Simulation summary

compound  space group  system  method  remark  result  observed
barium scandium tantalum oxide (Ba2ScTaO6)  P4/mmm  N_{O} (next to 1 Ta), substituted fraction x = 1/24  DFT-PBE  -  substitution energy E_sub 5.44 eV  -
A-type lanthanum oxide  -  neutral V_{O} (4-fold site), lanthanum-rich, 30 atoms/cell  DFT-PBE  doubtful: it includes the strain energy of another functional's geometry  defect formation enthalpy ΔHf 0.85 eV  -
Hf2ZrS6  -  P substituting for S (next to 3 Hf) in a sheet, 1 in 18  PET-OMat-S (machine-learned potential)  -  substitution energy E_sub 2.56 eV  -
Au-Cu-Sn compound AuCuSn2  Pnnm  (010) slab, 3.6 Å thick film  DFT (LDA)  -  average distance from each atom to its closest neighbor 2.603 angstrom; film thickness measured between the outermost atomic centers 1.806 angstrom; shortest nearest-neighbor distance 2.593 angstrom  -
(11-20) CdGePAs surface  R3m  6.2 Å thick film  DFT-PBEsol  -  average distance from each atom to its closest neighbor 2.363 angstrom; film thickness measured between the outermost atomic centers 4.777 angstrom; shortest nearest-neighbor distance 2.223 angstrom  -
sodium iridium oxide (Na4IrO4)  I4/m  (001) slab, 9.5 Å thick film  DFT-PBE  doubtful  net spin moment 0.03 Bohr magnetons per atom  -
MnP2SnSe6  -  two-dimensional (2D) nanosheet  DFT-r2SCAN  -  E_vac − E_VBM 5.11 eV  -
(11-20) 2H-ScCuO2 surface  P63/mmc  8.1 Å thick film  r2SCAN+D3(BJ)  -  CBM depth below vacuum 1.72 eV  -
WN  P63mc  -  PET-OMat-S (machine-learned potential)  -  atomic volume 11.9 Å3/atom  WN (P-6m2): volume 10.23 Å³/atom (diffraction)
AlGaNP  Pmn21  -  DFT (LDA)  -  atomic volume 14.8 Å3/atom  -
CuIn4  Ccce  -  DFT-PBEsol  -  length of lattice vector a 6.144 angstrom; unit-cell parameter b 11.91 angstrom; c-axis lattice parameter 6.181 angstrom; volumetric mass density 7.678 g/cm³; average distance from each atom to its closest neighbor 2.719 angstrom; shortest nearest-neighbor distance 2.719 angstrom  -
barium tin lead oxide (Ba4SnPbO8)  Cmmm  -  HSE06@PBE  -  computed bandgap 3.21 eV  -